First-principles data

When the α-Sn(001) surface (10.0 Å film, hydrogen-capped) is calculated with revPBE, the surface energy referenced to the bulk and molecular H2 is 0.558 J/m^2. When CoPd [R-3m] is calculated with DFT-PBE, the electronic density of states near the Fermi level (within about 0.2 eV) is 1.077 states/eV per atom, the average Fermi velocity is 3.595 10⁵ m/s, the spin polarisation near the Fermi level is -74.89 % and the largest single-site spin moment (m_max) is 1.891 Bohr magnetons. Measurements on CoPd (alloy, Fm-3m) find an ordered moment of 2 μB (for Co, neutron diffuse scattering). We ran r2SCAN+rVV10 on the bcc Mo(110) surface (17.9 Å film) and found that its electronic density of states near the Fermi level (within about 0.2 eV) is 0.710 states/eV per atom. When MoSeTe [Pmma] is calculated with GLLB-SC, the electron band mass is 0.67 m₀. We ran MACE-MPA-0 (machine-learned potential) on ordered Cd0.2Zn0.8S [R3m] and found that its G_Hill is 26.63 GPa, its Young's modulus (Voigt–Reuss–Hill average) is 70.29 GPa, its elastic stiffness c11 is 101.9 GPa, its elastic stiffness c12 is 50.02 GPa, its elastic stiffness c13 is 38.72 GPa and its elastic stiffness c33 is 127.4 GPa. When W2MoCrC4 [Pmm2] is calculated with SCAN (remark: doubtful: it includes the strain energy of another functional's geometry), the enthalpy of formation is -0.02 eV atom⁻¹. We ran HSE06@PBE on a two-dimensional structure of ordered Hf0.5Zr0.5S2 [P2/m] (2 layers) and found that its theoretical lowest direct bandgap is 2.004 eV. When substitutional N on the O site in alpha-quartz GeO2 (1 in 18) is calculated with r2SCAN+D3(BJ), the substitution energy E_sub is 4.57 eV. When the PtGe2(010) surface [Pnnm] (12.4 Å film) is calculated with DFT (LDA), the electronic density of states near the Fermi level (within about 0.2 eV) is 0.443 states/eV per atom. When MoSTe [R3m] is calculated with HSE06@PBE, the theoretical band gap is 0.72 eV. When the Rh2O3(II)-type In2O3(010) surface (11.0 Å film) is calculated with DFT-PBEsol, the E_surf is 1.43 J/m^2. We ran PET-MAD-S 1.6 (machine-learned potential) on the ordered Sn0.5Ge0.5(10-10) surface [P6_3/mmc] (6.7 Å film) and found that its E_surf is 0.49 J/m^2. When the (111) surface of antifluorite K2PtCl6 [Fm-3m] (17.3 Å film) is calculated with DFT-PBE, the ionization energy is 6.69 eV. We ran MACE-MPA-0+D3(BJ) (machine-learned potential) on neutral antisite Pb on the Ge sublattice in PbGeO3 [R-3c] (40-atom cell, from the pure elements) and found that its energy of formation is 2.90 eV. When a two-dimensional structure of ZrSn2Se6 [C2/m] (1 layer) is calculated with DFT (LDA), the electron affinity χ is 5.79 eV. We ran r2SCAN+D3(BJ) on RbSrCO3F [P-6m2] and found that its enthalpy of formation is -2.65 eV atom⁻¹. When ordered CdS0.25Te0.5Se0.25 [Pmm2] is calculated with Stillinger-Weber (force field), the volume per atom is 29.9 Å³/atom. We ran WC on a (0001) thin film of Cu3Sn (about 8 Å thick) and found that its E_vac − E_F is 4.54 eV. When the ordered ZnS0.8Se0.2(100) surface [Imm2] (7.7 Å film) is calculated with DFT-PBEsol, the ionization energy is 5.98 eV. We ran DFT-PBEsol on the (100) surface of CaPd2Si2 [I4/mmm] (4.2 Å film) and found that its E_surf is 1.33 J/m^2. When the (10-10) surface of Hf2CN [P-3m1] (11.0 Å film) is calculated with DFT-PBE, the E_vac − E_F is 3.38 eV. When the (11-20) surface of Si2CGe [P3m1] (5.2 Å film) is calculated with PW91, the E_vac − E_F is 4.99 eV. We ran DFT-PBE on the Y2O3(010) surface [Pbcn] (8.7 Å film) and found that its E_surf is 1.38 J/m^2. Measurements on Y2O3 (cubic, Ia-3) find a mean surface energy of 1.66 J/m² (surface enthalpy). We ran LAK on substitutional Pb on the Cu site in 3R-YCuO2 (1 in 7) (remark: doubtful: it includes the strain energy of another functional's geometry) and found that its substitution energy E_sub is 1.61 eV.